Computed values

Formula; Space group; Case; Method; Remark; Calculated band gap [eV]; experimental value
Rb2YScS4; P-3m1; -; HSE03; -; 2.84; -
ordered GaP0.25As0.75; Amm2; -; LDA; -; 0.69; GaP0.25As0.75 (alloy, F-43m): band gap 1.72 eV (film, photoluminescence)
In3Ga2AlAs6; Pmm2; lattice fixed to that of In3Ga2AlSb6; PBEsol; -; 0.00; -
scandium(III) selenide; Immm; uniaxially strained by +1% along [010], zero transverse strain; HSE06; -; 1.52; unstrained Sc2Se3 (Fddd): band gap 2.13 eV
VZr3Ti2N6; P-3m1; -; PBEsol; -; 0.00; -
CoCuW2P4; P-3m1; -; HISS+SOC; -; 0.00; -
Sc4Ir2Cu; R-3m; -; LDA; -; 0.00; -
InZnRhO4; Imma; -; HSEsol; -; 2.56; -
ordered Si0.5Ge0.5C; P-4m2; -; TASK; -; 2.11; -
Pb5SnS5Se; P3m1; (0001) plane strained biaxially by +3.6%, remaining dimensions unchanged; HSE06; doubtful: a control may not isolate what it is meant to, or may not be quite as described; 1.00; -
Zn4SSeTe2; Amm2; -; r2SCAN+SOC; -; 1.17; -
calcite calcium carbonate; -; 2.5 GPa; HSE06; -; 7.16; -
Al2PAs; P-4m2; -; HSE12s; -; 1.89; -
cadmium diarsenide; I4_122; -; LDA; doubtful: the gap is so narrow that the bands may be crossed or inverted; 0.08; band gap 1.0 eV (298 K)
wurtzite beryllium sulfide; -; -; HSE06; -; 4.67; BeS (F-43m): band gap 5.5 eV
FrRb2TaO4; I-42m; (001) plane strained biaxially by +2%, remaining dimensions unchanged; DD-PBE0; -; 6.51; -
HgInPTe; R3m; lattice fixed to that of HgInPSe; GW (G0W0 from r2SCAN); -; 0.51; -
germanium diselenide; I-42d; (110) plane strained biaxially by -1.5%; MN15; -; 4.10; unstrained GeSe2 (amorphous, glass): optical gap 2.24 eV (approximate)
defect chalcopyrite cadmium aluminum selenide; I-4; -; HSE06; -; 3.07; band gap 3.07 eV (single crystal, 85 K, transmittance and reflectance)
ordered ZrS1.25Se0.75; Pm; -; HSE06+D3(BJ); -; 1.01; -
VRh; P2/m; -; r2SCAN+rVV10; -; 0.00; -
Ruddlesden–Popper Sr3Ti2O7; I4/mmm; +2.25% shear strain between [100] and [001]; HSE06; -; 3.43; unstrained Sr3Ti2O7 (I4/mmm): band gap 3.14 eV (powder, UV-visible diffuse reflectance)
K3F2Br; Immm; +1.5% strain applied along the [100] axis; r2SCAN; -; 5.31; -
Nb2Cr; I4/mcm; -; HSE06; -; 0.00; -
Ta2V2CN; P3m1; -; HSE06; -; 0.00; -
Pd3S; Cmcm; -; HSE06; -; 0.00; -
ordered Sn0.2Si0.8C; I-4m2; -; optB88-vdW; -; 1.47; -
Mg4HgZnTe6; P3m1; -; GLLB-SC; -; 1.39; -
CdCN2; I-42d; +1.5% biaxial strain in the (100) plane, other dimensions held; HISS; -; 4.40; -
strontium trisulfide; P-42_1m; -; HSE06; -; 2.64; -
pyrite-type SiN2; -; +2% strain applied along the [111] axis; LDA; -; 4.91; -
ZnCdSn2P2As2; C2; +1% strain applied along the [001] axis; r2SCAN; -; 0.49; -